Computed values

HSE06 gives the cesium aluminum hydride Cs2AlH5 in P4/mmm a calculated minimum direct energy gap of 3.678 eV.
PBE0 gives HfSnS2Se2 in P-3m1 (-1.5% biaxial strain in the (0001) plane) a calculated minimum direct energy gap of 2.342 eV.
HSE06 gives the aluminum scandium gallium nitride AlSc2Ga2N5 in R-3m a calculated minimum direct energy gap of 2.701 eV.
r2SCANh predicts that B3N2P in I-4m2 (uniaxially strained by -0.8% along [110]) has a calculated minimum direct energy gap of 2.572 eV.
HSE06 predicts that Na2PbCdCl6 in R3 (+1.5% uniaxial strain along [1-100], other dimensions held) has a calculated minimum direct energy gap of 4.793 eV.
HISS gives K5H4F in C2/m a calculated minimum direct energy gap of 5.385 eV.
Experiment gives BP (F-43m) a smallest direct gap of 4.25 eV (film, photo- and electroreflectance). GW (G0W0@HSE06) predicts that wurtzite BP has a calculated minimum direct energy gap of 3.986 eV.
r²SCAN predicts that LaLuCu2O2Te2 in P4mm (lattice fixed to that of LaLuCu2O2Se2) has a calculated minimum direct energy gap of 1.376 eV.